{"compound": "ZnCdAl2Ga2O8", "space_group": "C2/m", "method": "r2SCAN", "volume per atom [Å3/atom]": 10}
{"compound": "Au2ZnSiTe4", "space_group": "I-4", "method": "PBEsol+D3(BJ)", "volume per atom [Å3/atom]": 28}
{"compound": "wurtzite cadmium(II) selenide", "space_group": "P6_3mc", "method": "PBEsol+D3(BJ)", "volume per atom [Å3/atom]": 27, "lab value": "volume 28.05 Å³/atom (diffraction)"}
{"compound": "Y4HfZrN6", "space_group": "C2/m", "method": "HSEsol+SOC", "volume per atom [Å3/atom]": 13}
{"compound": "In3GaAlSb5", "space_group": "Cm", "system": "P = 4 GPa", "method": "PET-OMat-S (machine-learned potential)", "volume per atom [Å3/atom]": 31}
{"compound": "AsSe", "space_group": "R-3m", "method": "r2SCAN+rVV10", "volume per atom [Å3/atom]": 21, "lab value": "AsSe (P21/c): volume 26.63 Å³/atom (diffraction)"}
{"compound": "NiAs-type nickel monotelluride", "method": "SevenNet-0 (machine-learned potential)", "volume per atom [Å3/atom]": 18, "lab value": "volume 18.45 Å³/atom (diffraction)"}
{"compound": "In2Ga2Al3As7", "space_group": "R3m", "method": "LDA", "volume per atom [Å3/atom]": 24}